ZnIn3AsTe4 (space group P1); r2SCAN meta-GGA; mean atomic volume 33 Å3/atom
Ta3Mn2 (space group R-3m, rhombohedral); OFR2; mean atomic volume 15 Å3/atom
A15 Cr3Ir; r2SCAN-L; mean atomic volume 12 Å3/atom [lab value: volume 12.71 Å³/atom (diffraction)]
TlInS2 (space group R3m); DFT (PBEsol); mean atomic volume 23 Å3/atom [lab value: TlInS2 (P63/mmc): volume 23.43 Å³/atom (diffraction)]
2H-Si0.5Ge0.5; MS1; mean atomic volume 21 Å3/atom
Ge3SeTe2 (space group Immm, orthorhombic); DFT (PBEsol); mean atomic volume 24 Å3/atom
NiAl2 (space group P-62m); AM05; mean atomic volume 13 Å3/atom
ZnB2GeO6 (space group R-3, rhombohedral); HSE06 hybrid DFT; mean atomic volume 9 Å3/atom
AgRhCuSi (space group F-43m, cubic); DFT (PBEsol); mean atomic volume 13 Å3/atom
ordered Rb0.6Na0.4I (space group Immm, orthorhombic); DFT (PBEsol); mean atomic volume 40 Å3/atom
Ti2Cu (space group I4/mmm); DFT-LDA; mean atomic volume 14 Å3/atom
MgAuSb (space group F-43m); PET-OMAD-S (machine-learned potential); mean atomic volume 22 Å3/atom
Sc2AlIn3Se6 (space group Cm, monoclinic); DFT (PBEsol); mean atomic volume 24 Å3/atom
Ta2SiGe (space group P2/m); HSE06 hybrid DFT; mean atomic volume 16 Å3/atom
MgTiN2 (space group R-3m, rhombohedral), 3 GPa; HSE06 hybrid DFT; mean atomic volume 10 Å3/atom
zinc-blende CdSe, +1.5% [110] uniaxial strain; optB86b-vdW; mean atomic volume 29 Å3/atom [lab value: unstrained CdSe (P63mc): volume 28.05 Å³/atom (diffraction)]
cubic antiperovskite Ba3SnO; PET-OMAD-S (machine-learned potential); mean atomic volume 32 Å3/atom [lab value: volume 32.34 Å³/atom (diffraction)]
ZrP (space group R3m, rhombohedral); DFT (PBEsol); mean atomic volume 18 Å3/atom [lab value: ZrP (Fm-3m): volume 18.30 Å³/atom (diffraction)]
LaGd2Pb9 (space group P-3m1, trigonal); HSE06 hybrid DFT; mean atomic volume 29 Å3/atom
MgCuF4 (space group P21/c); WC; mean atomic volume 11 Å3/atom
ZrIn2Zn (space group I4/mmm, tetragonal); HSE06 hybrid DFT; mean atomic volume 21 Å3/atom
ordered PtS0.5Se0.5 (space group P-4m2, tetragonal), -3% [110] uniaxial strain; r2SCAN meta-GGA; mean atomic volume 20 Å3/atom
ScAgCuCd (space group F-43m); r2SCAN+rVV10; mean atomic volume 17 Å3/atom
Si3C2 (space group Cm, monoclinic), (001) plane strained biaxially by +0.8%; DFT (PBEsol); mean atomic volume 12 Å3/atom